DFT results

Na₂SrHf₂N₄ (R3̄m, No. 166) by r2SCAN => mean atomic volume 15.9 Å^3/atom
EuIn₁₆Ga₁₈GeAs₃₆ (Pm, No. 6) by r²SCAN+rVV10 => mean atomic volume 25.3 Å^3/atom
BaLuAuSe₃ (Cmcm, No. 63) by r2SCAN => mean atomic volume 26.3 Å^3/atom
Ti₃W₁₀C₁₃ (P6̄, No. 174) by r2SCAN => mean atomic volume 10.5 Å^3/atom
TiFe₄₀Zn₇ (Cm, No. 8) by r2SCAN => mean atomic volume 12.1 Å^3/atom
Ti2P3 (P63/mmc), no spin by r2SCAN => mean atomic volume 15.3 Å^3/atom
V₄O₉ (C2/m, No. 12) by r²SCAN+U+rVV10 => mean atomic volume 11.9 Å^3/atom; vs observed: V4O9 (Pnma): volume 11.76 Å³/atom (diffraction)
alpha-Bi2O3 (P21/c) by PBEsol => mean atomic volume 16.3 Å^3/atom; vs observed: volume 16.47 Å³/atom (diffraction)